Calculated properties

1. trigonal SiGe (space group P-3m1): GFN1-xTB (tight binding) bulk modulus 78 GPa
2. rhombohedral Ti2Hf2CN3 (space group R3m): PET-OMat-S (machine-learned potential) shear modulus (Hill average) 156.3 GPa, Young's modulus (Hill average) 387.9 GPa, elastic constant C11 454.8 GPa, elastic constant C12 146.0 GPa, elastic constant C13 151.5 GPa, elastic constant C33 437.6 GPa
3. Cd2OTe (space group P3m1), at 1 GPa: DFT-PBE lattice constant a 4.040 Å, lattice constant c 7.038 Å, density 6.149 g/cm³, mean distance to the nearest neighbour 2.379 Å, shortest distance from Te to its first shell of neighbours 2.778 Å, longest distance from Te to its first shell of neighbours 2.882 Å
4. Rb2InScSe4 (space group I-42m): DFT-PBEsol bulk modulus 23 GPa
5. monoclinic SnGe7Se5Te3 (space group Pm), (001)-plane biaxial strain: +1.5%: DFT (LDA) computed band gap 0.6 eV
6. trigonal MoSSe (space group P3m1): rev-vdW-DF2 volume 19 Å³/atom
7. orthorhombic Hg2Au2Ca3Sr3 (space group Amm2): PET-OMAD-S (machine-learned potential) shear modulus (Hill average) 13.54 GPa, Young's modulus (Hill average) 35.58 GPa, Poisson's ratio (Hill average) 0.314, longitudinal speed of sound in a polycrystal 2.784 km/s, transverse speed of sound in a polycrystal 1.448 km/s, elastic Debye temperature 154.8 K
8. tetragonal LaMg7 (space group P4/mmm), (001)-plane biaxial strain: -2%: DFT-PBEsol (remark: doubtful) density of states at the Fermi level 0.536 states/eV per atom
9. trigonal BiMgCsH6 (space group P3m1): DFT-PBEsol lowest optical phonon at the zone centre (negative if imaginary) -160.7 cm⁻¹, mean electronic relative permittivity 3.873, long-wavelength refractive index (mean over directions) 1.968, birefringence (extraordinary less ordinary index) -0.091
10. monoclinic WSnSe4 (space group P2/m), at 3 GPa: optB88-vdW density of states within about 0.2 eV of the Fermi level 0.359 states/eV per atom
11. monoclinic Ge2Si5C5 (space group Cm), at 16 GPa: revPBE+D3(BJ) (remark: doubtful: the cells may differ in a second way, such as a distortion that only some of them made, so their differences needn't come from the stated change) density of states within about 0.4 eV of the Fermi level 0.255 states/eV per atom
12. monoclinic AlGaB2N4 (space group Pm): PET-OMat-S (machine-learned potential) shear modulus (Hill average) 127.2 GPa, Young's modulus (Hill average) 323.0 GPa, Poisson's ratio (Hill average) 0.270, Vickers hardness (empirical estimate) 19.20 GPa, longitudinal speed of sound in a polycrystal 9.781 km/s, transverse speed of sound in a polycrystal 5.491 km/s
13. monoclinic TaGaS2Se2 (space group P2/m): DFT (LDA) density of states within about 0.2 eV of the Fermi level 0.217 states/eV per atom
14. hexagonal HfWSi2 (space group P-6m2): DFT-PBE density 10.57 g/cm³, mean distance to the nearest neighbour 2.619 Å, lattice constant a 3.088 Å, lattice constant c 7.957 Å, mean distance from the Hf site to its 12 nearest neighbours 2.935 Å
15. tetragonal Hf2Si2PBr (space group P4mm): PET-OMAD-S (machine-learned potential) lowest optical phonon at the zone centre (negative if imaginary) 98.50 cm⁻¹
16. tetragonal In2Te5 (diindium pentatelluride) (space group I4/m): rev-vdW-DF2 hole mass (harmonic mean over directions) 0.317 m_e, shear modulus (Hill average) 14.87 GPa, Young's modulus (Hill average) 35.84 GPa, elastic constant C11 41.37 GPa, elastic constant C12 6.50 GPa
17. orthorhombic CoPdGe2 (space group Pmn21): DFT-PBEsol density of states within about 0.2 eV of the Fermi level 0.387 states/eV per atom
18. rhombohedral In2Fe3 (space group R-3m): DFT-PBE density of states within about 0.2 eV of the Fermi level 0.949 states/eV per atom, spin polarisation near the Fermi level -50.46 %, largest spin moment on one atom 2.207 μB
19. Sr2HfZrO6 (space group P4/mmm): LAK (remark: doubtful: it includes the strain energy of another functional's geometry) formation energy -3.7 eV/atom
20. MgBe2H6 (space group C222): PET-MAD-S 1.6 (machine-learned potential) lowest optical phonon at the zone centre (negative if imaginary) -381.9 cm⁻¹
21. K2NiF4-type ZrSr2O4: SevenNet-l3i5 (machine-learned potential) volume 16 Å³/atom
22. β-Si3N4 (space group P63/m), at 2.5 GPa: DFT-PBEsol computed smallest direct gap 4.414 eV; vs experimental value: Si3N4 (Fd-3m) at ambient pressure: band gap = 5.05 eV
23. tetragonal SnTiCaSrO6 (space group P4mm): DFT-PBEsol formation energy -2.7 eV/atom
24. NaNbO2 (space group P63/mmc): DFT-r2SCAN computed smallest direct gap 1.833 eV
25. kappa-Co3AlC (space group Pm-3m), in the unit cell of MgCo3C: TPSS (remark: doubtful) density of states within about 0.2 eV of the Fermi level 0.827 states/eV per atom, spin polarisation near the Fermi level 12.55 %
26. rhombohedral LiAsO2 (lithium metaarsenite) (space group R-3m), in the unit cell of LiSbO2: MACE-MPA-0 (machine-learned potential) elastic constant C11 146.2 GPa, elastic constant C12 35.83 GPa, elastic constant C13 13.30 GPa, elastic constant C33 98.86 GPa, elastic constant C44 6.41 GPa
27. SnSi6C7 (space group R3m), -1% biaxial strain in the (0001) plane: GFN1-xTB (tight binding) computed band gap 1.9 eV
28. orthorhombic Ni2Co4MoTa (space group Amm2): DFT (LDA) volume 11 Å³/atom
29. orthorhombic ZrTiO4 (zirconium titanate) (space group Cmmm), (100)-plane biaxial strain: -2.4%: rigid-ion Morse (force field) energy relative to the unstrained cell 21.48 meV/atom, mean in-plane stress, positive in tension -12.89 GPa
30. trigonal InAg5PO6 (space group P312), in the unit cell of Ag5InAsO6: LAK density of states within about 0.4 eV of the Fermi level 0.150 states/eV per atom
31. MnVAs2 (space group P-3m1): SevenNet-0 (machine-learned potential) elastic constant C44 55.30 GPa, Poisson's ratio (Hill average) 0.355, longitudinal speed of sound in a polycrystal 4.279 km/s, transverse speed of sound in a polycrystal 2.030 km/s, elastic Debye temperature 269.2 K
32. tetragonal Ge5C (space group I-4m2): DFT-PBE (remark: doubtful) density of states within about 0.2 eV of the Fermi level 0.121 states/eV per atom